Calculated properties

GGA-PBE run on VCoSi(100) (Pnma), 6.0 Å film finished: calculated band gap = 0.0 eV
LDA run on SbBr3 (R-3), atomically thin sheet, 4 layers finished: calculated band gap = 2.6 eV
r²SCAN run on In2GaSn3 (I-4m2) finished: calculated band gap = 0.0 eV
PBE0@PBE run on SnSiO4 (I41md) finished: calculated band gap = 5.0 eV
HSE03 run on Ba2PbTi3O9 (P3m1) finished: calculated band gap = 3.6 eV
HSE06@PBE run on ZrGeO4 (I41/a), (001) surface, 5.3 Å film finished: calculated band gap = 5.6 eV
GGA-PBE run on SnGeO4 (I41md) finished: calculated band gap = 1.1 eV
LDA run on NiCu2(100) (C2/m), 7.6 Å film finished: calculated band gap = 0.0 eV
LDA run on trigonal Te (P3221), (10-11) surface, 5.3 Å film finished: calculated band gap = 0.0 eV; vs observed: bulk Te (P3121): band gap 0.33 eV (0 K)
GGA-PBE run on ScN, (001) film, about 9 Å thick, with Y for the outermost Sc (remark: doubtful: the gap is so narrow that the bands may be crossed or inverted) finished: calculated band gap = 0.1 eV
r2SCAN+rVV10 run on NiAs-type CrSb finished: calculated band gap = 0.0 eV; vs observed: band gap 0 eV (metallic, no gap)
GGA-PBEsol run on alumotantite (AlTaO4), (010) slab, 16.9 Å film finished: calculated band gap = 3.2 eV
r²SCAN run on monoclinic InGaO3 (C2/m) finished: calculated band gap = 2.3 eV; vs observed: band gap 3.3 eV (β-Ga2O3 type, approximate)
GGA-PBEsol run on Mg2Pt3O8 (R-3m), (0001) surface, 4.8 Å film finished: calculated band gap = 1.6 eV
r2SCAN+rVV10 run on MgHg4Te5 (I-4m2), (100) surface, 6.9 Å film finished: calculated band gap = 1.0 eV
HSEsol run on Sb2SeTe2 (R3m), atomically thin sheet, 3 layers finished: calculated band gap = 0.2 eV; vs observed: bulk Sb2SeTe2 (alloy, R-3m): band gap 0.38 eV (4.2 K, infrared transmission)
HSE06@PBE run on rock-salt NaCl (Fm-3m) finished: calculated band gap = 6.5 eV; vs observed: band gap 8.5 eV (rock-salt, approximate)
GGA-PBEsol run on InGa2AlP4(010) (Cm), 7.8 Å film finished: calculated band gap = 1.7 eV
HSE run on GeSiO4 (C2221), (110) surface, 15.2 Å film finished: calculated band gap = 5.8 eV
HSE run on GeSb2SeTe3 (R3m), atomically thin sheet, 1 layer finished: calculated band gap = 1.0 eV
GGA-PBE run on CuBiSCl2 (Cmcm) finished: calculated band gap = 0.6 eV; vs observed: band gap 1.44 eV (polycrystal, optical transmission)
PBE+D3(BJ) run on ZrMoTeO8 (P3m1) finished: calculated band gap = 3.2 eV
GGA-PBE run on TaNb5N6(10-10) (P-62m), 8.9 Å film finished: calculated band gap = 0.0 eV
LDA run on LaYO3(11-20) (P-3m1), 5.6 Å film (remark: doubtful: the cell's symmetry or starting geometry may have kept it from a lower structure) finished: calculated band gap = 2.4 eV
GGA-PBE run on hcp Sc (P63/mmc), (0001) surface, 12.7 Å film finished: calculated band gap = 0.0 eV; vs observed: bulk Sc (P63/mmc): band gap 0 eV (a metal, no gap)
LDA run on CrAu4(110) (I4/m), 13.9 Å film finished: calculated band gap = 0.0 eV
GLLB-SC run on Ge2NI (Pmn21) finished: calculated band gap = 1.4 eV
LDA run on CoNiAl2(001) (P21), 13.7 Å film finished: calculated band gap = 0.0 eV
RPBE run on HfO2, (001) film, about 8 Å thick, with Ge for the outermost Hf finished: calculated band gap = 2.7 eV
PW91 run on Pt2GeSi (Pmn21) finished: calculated band gap = 0.0 eV
revPBE run on yellow-phase CsPbI3(010), 9.5 Å film finished: calculated band gap = 2.8 eV
LDA run on WMoSe4 (C2/m) finished: calculated band gap = 0.7 eV; vs observed: Mo0.5W0.5Se2 (monolayer, P63/mmc): optical gap 1.65 eV (monolayer, 12 K, photoluminescence)